First-principles data

| compound | symmetry | system | method | cell volume per atom [Å³/atom] | experiment |
|---|---|---|---|---|---|
| Hf₂CaSrO₆ | Fm-3m, no. 225 | - | PBEsol | 13.7 | - |
| elpasolite YNaCs₂F₆ | Fm-3m, no. 225 | - | r²SCAN | 18.4 | - |
| AgLiO₂ | C2/m, no. 12 | at 10 GPa | MACE-MPA-0 (machine-learned potential) | 10.1 | - |
| GaYN₂ | R-3m, no. 166 | - | PBE | 12.2 | - |
| FeLaO₃ | Pm-3m, no. 221 | at 6 GPa | PET-OMat-S (machine-learned potential) | 11.9 | FeLaO3 (Pnma) at ambient pressure: volume 12.14 Å³/atom (275 K, diffraction) |
| Ga₉NiRh | Pc, no. 7 | - | PBE | 16.5 | - |
| Pb | I4₁/amd, no. 141 | - | PBEsol | 31.1 | Pb (Fm-3m): volume 30.33 Å³/atom (diffraction) |
| GaB₃N₃Sb | Pmm2, no. 25 | - | vdW-DF-C09 | 17.7 | - |